[DFT (PBEsol)] rock-salt LiH: volume = 7.9 Å³/atom; vs experimental value: volume 8.45 Å³/atom (diffraction)
[DFT-LDA] CsRbK2OI2 (I4mm): volume = 34.7 Å³/atom
[BLYP] NbHf2Ag2PO10 (C2, #5): volume = 15.2 Å³/atom
[r2SCAN+D3(BJ)-ATM] Na3HF2 (Immm): volume = 12.3 Å³/atom
[DFT (PBEsol)] Y2Se3 (Fddd, #70): volume = 27.9 Å³/atom
[DFT (PBEsol)] Pb3CaF8 (Pm-3m, #221): volume = 16.1 Å³/atom
[AM05] CuMg2AlS4 (I-4): volume = 20.3 Å³/atom
[SOGGA] CdZnMgSe3 (P1, #1): volume = 25.3 Å³/atom
[HSE06 hybrid DFT] TiAgLiMgSe4 (I-4, #82): volume = 25.4 Å³/atom
[r2SCAN meta-GGA] ordered Ge0.5Sn0.5S0.75Se0.25 (R3m, #160) (remark: doubtful: it relaxed to a cell whose proportions differ from the given one's by over 8%): volume = 24.3 Å³/atom
[PET-OMat-S (machine-learned potential)] ordered Sn0.4Ge0.6Se0.4Te0.4S0.2 (Cm, #8): volume = 27.2 Å³/atom
[r2SCAN meta-GGA] ScIn2AlN4 (R-3m), at 8 GPa: volume = 10.9 Å³/atom